Computed values

wurtzite CdO (P63mc); hybrid DFT (HSE06); volume 16.5 Å³/atom [lab value: CdO (Fm-3m): volume = 12.94 Å³/atom (diffraction)]